Computed values

* Heusler ScCu2In: rSCAN V/N 16.1 A^3/atom [expt.: volume 16.09 Å³/atom (diffraction)]